Computed values

At the GW (G0W0 from PBEsol) level, aluminium arsenide (AlAs) shows a theoretical direct gap Eg,dir of 2.673 eV. When it is measured, the smallest direct gap is 2.95 eV (cubic).

At the DFT (PBE) level, HfSi2N4 (Cc) shows a cell volume per atom of 10.9 Å³ per atom.

According to DFT (PBE), antifluorite dilithium telluride has a density ρ of 3.394 g/cm3, an average nearest-neighbour interatomic distance of 2.822 Å, a length of lattice vector a of 6.518 Å and a ⟨d⟩ from the Te site to its 8 NNs of 2.822 Å. In the lab, Li2Te (Fm-3m) shows a density of 3.39 g/cm³ (fluorite, X-ray) and a = 6.5 Å (fluorite, X-ray diffraction).

According to PET-OMat-S (machine-learned potential), NiMn2S2Se (P3m1) (remark: without LO-TO splitting) has a maximum zone-center phonon frequency (no LO-TO splitting) of 271 1/cm.

According to DFT (PBE), calcium difluoride (CaF2) (P42/mnm) has a cell volume per atom of 16.4 Å³ per atom. Experimentally, CaF2 (Fm-3m) has a volume of 13.50 Å³/atom (100 K, diffraction).

At the DFT (PBEsol) level, WMoC (P3m1) (-4.5% uniaxial strain along [1-100], other dimensions held) shows a density of states within about 0.2 eV of the Fermi energy of 0.466 states/eV per atom, an avg. Fermi velocity vF of 6.751 10⁵ m/s, a strain energy of 47.17 meV/atom and a uniaxial stress (tension positive) of -27.14 GPa.

According to DFT-LDA, Ni5Pt2IrSi8 (Pm) (biaxial ε∥ = +1.2%, (001) plane) has a density of states within about 0.4 eV of the Fermi energy of 0.269 states/eV per atom.

At the rev-vdW-DF2 level, AlN (P-6m2) (remark: without LO-TO splitting) shows a maximum zone-center phonon frequency (no LO-TO splitting) of 845 1/cm. In the lab, AlN (F-43m) shows a highest zone-centre phonon of 646 cm⁻¹ (film, infrared spectroscopic ellipsometry).

At the PET-OMat-S (machine-learned potential) level, Al2CuCo (P4/mmm) shows a cell volume per atom of 12.4 Å³ per atom.

According to DFT (PBEsol), HgCdTe2 (P-6m2) (relaxed from P-6m2) (remark: doubtful) has a density of states within about 0.2 eV of the Fermi energy of 0.243 states/eV per atom.

At the DFT (r2SCAN) level, Cs2MnTe2 (Ibam) (-3% uniaxial strain along [010]) shows a maximum site-projected spin moment of 4.389 μB, a strain energy of 3.491 meV/atom and a uniaxial stress (tension positive) of -0.837 GPa.

At the DFT (PBEsol) level, GaInScN3 (P3m1) (biaxial ε∥ = -0.8%, (10-10) plane) shows a cell volume per atom of 10.9 Å³ per atom.

At the LAK level, TiCdP2 (R3m) shows a theoretical direct gap Eg,dir of 1.306 eV.

At the DFT (PBE) level, cassiterite (stannic oxide) (starting from the rutile prototype) shows an elastic modulus C44 of 84.54 GPa. Measurements on it find a C44 of 103.1 GPa (single crystal, 300 K).

At the DFT (PBEsol) level, Cu4Br3Cl (Pm-3m) shows a formation energy per atom of -0.20 eV per atom.

At the PET-MAD-S 1.6 (machine-learned potential) level, CuBS2 (Amm2) (remark: doubtful: it includes the strain energy of another functional's geometry) shows a formation energy per atom of -0.32 eV per atom.